DFT results

With band alignment (HSE06, as a correction to r2SCAN), we obtain for a (201) slab of HfO6TaY (space group P2_12_12_1) (against: GaAs) (remark: about 0.8 eV more on a face of like energy) a barrier for holes from GaAs by HSE06 of 2.13 eV.

Calculations on NaC6Sb3 (space group P-3m1) with r2SCAN meta-GGA yield a calculated band gap of 0.00 eV.

With r2SCAN meta-GGA, we obtain for MnO5Re (space group I-4) a density of 5.47 g/cm³, an energy above competing phases of 88 meV/atom and a cohesive energy of 5.36 eV/atom.

Calculations on NaCu3O4 (space group Pm-3n) with r2SCAN+U yield a shear modulus of 47 GPa and a Young's modulus of 128 GPa.

Calculations on BeMgTe4Zn2 (space group I-42m) with r2SCAN+rVV10 yield a bulk modulus of 50 GPa.

With r2SCAN meta-GGA, we obtain for a (110) slab of BeFe (space group P4/mmm) a surface energy of 2.56 J/m2.

Calculations on SmYV2O6 (space group P21/m) with HSE06 hybrid DFT (remark: 4f levels left out) yield a calculated band gap of 2.52 eV.

Calculations on BiReO5 (space group P-1) with r2SCAN+rVV10 yield a formation energy of -1.63 eV/atom.

With r2SCAN meta-GGA, we obtain for a (010) slab of CuRb3Si4 (space group Pmmn) a surface energy of 0.26 J/m2.

With r2SCAN+rVV10, we obtain for Si26Tl3 (space group R3m) a mean surface energy of the equilibrium shape of 0.72 J/m², a share of the equilibrium shape on its main form of face of 67 %, a flatness of the equilibrium shape of 4.06, an elongation of the equilibrium shape of 1 and a formation energy of a 5 nm particle of 0.214 eV per atom.

With r2SCAN meta-GGA, we obtain for Pd3Pb3Bi4 (space group Cmcm) a formation energy of -0.18 eV/atom.

With r2SCAN+rVV10, we obtain for In2Se3 (space group R3m) a bulk modulus of 35 GPa. Measurements on In2Se3 (R3m) find a bulk modulus of 40 GPa (3-layer polytype, powder, synchrotron XRD in diamond anvil cell).

Calculations on a (010) slab of GaIr3Sc2 (space group Cmmm) with r2SCAN meta-GGA yield a surface energy of 2.05 J/m2.

With r2SCAN+rVV10, we obtain for Al5LiMg2Te10 (space group I-4) a bulk modulus of 31 GPa.

With r2SCAN meta-GGA, we obtain for a (10-11) slab of Ir3RuY2 (space group R-3m) a surface energy of 2.13 J/m2.

With r2SCAN+rVV10, we obtain for LiNSn (space group P6_3mc) a shear modulus of 29 GPa and a Young's modulus of 75 GPa.